Calculated properties

Within r2SCAN, Cs₃LaI₆ in P4₂/m is found to have a mass density of 4.25 g/cc, a signed distance to the hull of all other phases (positive above) of -27 meV per atom and a cohesive energy of the solid of 3.17 eV per atom.

The (102) facet of arsenic monosulfide in C2/c was studied in r²SCAN+rVV10, where its surface energy equals 0.19 J/m².

ZnTaO3 in P-1 was studied in HSE06, where its calculated energy gap equals 2.78 eV.

Zr₂Mn₃Ni in P6₃/mmc was studied in r2SCAN, where its G equals 77 GPa and its elastic modulus (E) equals 187 GPa.

Y₂ZrO₅ in Pnma was studied in r2SCAN, where its G equals 75 GPa and its elastic modulus (E) equals 194 GPa.

AgBi₇Sb₂₄Se₄₈ in Cm was studied in r²SCAN+rVV10, where its G equals 8 GPa and its elastic modulus (E) equals 21 GPa.

Within r2SCAN, NdPd₂Ge in Pnma is found to have a volume per atom of 19.2 Å3/atom.

ThPt₄Ga₆ in P-6m2 was studied in r2SCAN, where its G equals 45 GPa and its elastic modulus (E) equals 124 GPa.

MoMn₃Ni₁₂ in Im-3m was studied in r2SCAN, where its compression modulus equals 199 GPa.

Pb₈CrTi₇O₂₄ in Pm-3m was studied in HSE06, where its total magnetic moment per atom equals 0.00 μB/atom.

GeAs₄Se₈ in F-43m was studied in a search for surface states (r²SCAN+rVV10) (remark: may differ on a face or cut of like energy), where its calculated in-gap extent of unoccupied surface states below the bulk CBM equals 0.00 eV, its calculated extent of occupied surface states into the band gap equals 0.14 eV and its calculated portion of the bandgap spanned by surface states equals 0.14 eV.

Mo₂CuAl₅ in P4/mmm was studied in r2SCAN, where its mass density equals 5.60 g/cc, its signed distance to the hull of all other phases (positive above) equals 50 meV per atom, its cohesive energy of the solid equals 4.45 eV per atom and its electronic DOS g(EF) equals 0.10 per eV per atom.

The (01-15) surface of ThB2C in R-3m was studied in PBEsol, where its surface energy equals 2.10 J/m².

Mg11Mn2O13 in Immm was studied in r²SCAN+U, where its mass density equals 3.90 g/cc and its signed distance to the hull of all other phases (positive above) equals 13 meV per atom.

The (001) facet of La₂Ti₃O₉ in Pmmm was studied in r2SCAN (remark: may be polar), where its surface energy equals 1.15 J/m².

The (11-20) facet of Cd₅Te₄S in R3m was studied in r²SCAN+rVV10, where its ionisation energy equals 5.61 eV.

Within r²SCAN+rVV10, CaCdSe₂ in P-4m2 is found to have a volume per atom of 31.5 Å3/atom.

Within r²SCAN0, Sr3Sc4O9 in R3 is found to have a calculated energy gap of 6.10 eV.

Within DD-r²SCANH with spin-orbit coupling, Cu₂SiS₃ in Cc is found to have a calculated energy gap of 2.36 eV. Experiment gives it a band gap of 2.56 eV (powder).

Within a hydrogen-like model (on r²SCAN's band mass), an Agᵢ center in scandium sesquiselenide in Fddd (remark: a hydrogen-like estimate) is found to have a donor level below the CBM of 0.02 eV and a deepest defect level measured from the nearest band edge of 0.02 eV.

Li₃Sc₅Te₈ in R-3m was studied in r²SCAN+rVV10, where its G equals 33 GPa and its elastic modulus (E) equals 80 GPa.

Within r2SCAN, ThGeN in P21/m is found to have a compression modulus of 74 GPa.

SrRh₄Ge₆ in I-42m was studied in RPBE (remark: −0.10 eV and +0.29 eV on other faces), where its relative adsorption energy Ead(H) − Ead(OH) at the RPBE level equals 0.40 eV.

KY(SeO₄)₂ in I-4 was studied in r2SCAN, where its mass density equals 4.44 g/cc, its signed distance to the hull of all other phases (positive above) equals 58 meV per atom and its cohesive energy of the solid equals 4.37 eV per atom.